Computed values

AlIn3Ge2S2 [C2] was studied in GW (G0W0 from HSE06), where its computed direct gap E_g,dir equals 1.278 eV. Within r2SCAN meta-GGA, InTe [Fm-3m, cubic] (-2% uniaxial strain along [111]) (remark: without LO-TO splitting) is found to have a highest Γ-point phonon frequency of 85 cm^-1. SnPtRhSc [I-4m2, tetragonal] was studied in r2SCAN meta-GGA, where its volumetric mass density equals 11.37 g cm⁻³, its average nearest-neighbor distance equals 2.836 Å, its length of lattice vector a equals 4.217 Å, its c-axis length equals 7.587 Å and its Rh-site bond length averaged over the 12 nearest neighbours equals 2.885 Å. Ta3Sn [Cmcm] was studied in HSE06 hybrid DFT, where its mean atomic volume equals 18.7 Å³ per atom. When Ta3Sn (Pm-3n) is measured, the volume is 18.36 Å³/atom (diffraction). Within r2SCAN meta-GGA, CrSbF6 [R-3, rhombohedral] (+1.5% shear strain between [1-100] and [0001]) (remark: doubtful: it relaxed to a cell whose proportions differ from the given one's by over 8%) is found to have a highest spin moment of any atom of 2.559 μ_B, a strain energy E_s of 0.405 meV per atom and a shear component of the stress tensor of 0.597 GPa. NiCu2Ir2 [C2/m, monoclinic] was studied in DFT (PBEsol) (remark: doubtful: it relaxed to a cell whose proportions differ from the given one's by over 8%), where its B_0 equals 252 GPa. Within vdW-DF-C09, zinc-blende ZnSe [F-43m] (+2.25% shear strain between [110] and [001]) is found to have a computed VBM–CBM gap of 1.23 eV. In the lab, unstrained ZnSe (F-43m) shows a band gap of 2.8 eV (bulk). Within DFT (PBEsol), half-Heusler BiCoZr (+1% uniaxial strain along [110]) is found to have a lowest zone-centre optic mode frequency (negative when imaginary) of 176.0 cm^-1, a lattice thermal conductivity (κ_xx + κ_yy + κ_zz)/3 at 300 K of 16.99 W/m·K and an average κ_L at 300 K (isotopically pure) of 17.31 W/m·K. In experiments on unstrained BiCoZr (F-43m), the thermal conductivity is 9 W/(m K) (polycrystal, 295 K, less the electrons' part). Within DFT (PBEsol), CrB-type ZrSi (+2.4% uniaxial strain along [010]) (remark: without LO-TO splitting) is found to have a highest Γ-point phonon frequency of 402 cm^-1. Within HSE06+D3, Ca2Al2Se5 [P-3m1] (+1.5% biaxial strain in the (0001) plane, other dimensions held) is found to have an average nearest-neighbor distance of 2.539 Å, a distance from calcium to the closest atom in its first coordination shell of 2.864 Å and a maximum first-shell bond length around calcium of 2.931 Å. Cr5S4 [I4/m, tetragonal] was studied in r2SCAN meta-GGA (remark: not the ground state; doubtful), where its mean atomic volume equals 17.7 Å³ per atom. Within r2SCAN meta-GGA, GaFeMn [I4mm, tetragonal] (remark: doubtful) is found to have a lowest zone-centre optic mode frequency (negative when imaginary) of 184.8 cm^-1. InAlPSb [P2221] was studied in rev-vdW-DF2 (remark: doubtful: the gap is so narrow that the bands may be inverted), where its m_e* equals 0.06 mₑ. V2WTaS8 [P3m1, trigonal] was studied in r²SCAN+D3(BJ), where its magnetic moment per atom equals 0.21 μB per atom. Within PET-OMAD-S (machine-learned potential), corundum-type In2S3 (+4.5% shear strain between [0001] and [1-100]) is found to have a lowest zone-centre optic mode frequency (negative when imaginary) of 59.19 cm^-1. Within vdW-DF-cx, Pb4CdSSe4 [I-4m2, tetragonal] is found to have a computed VBM–CBM gap of 0.65 eV.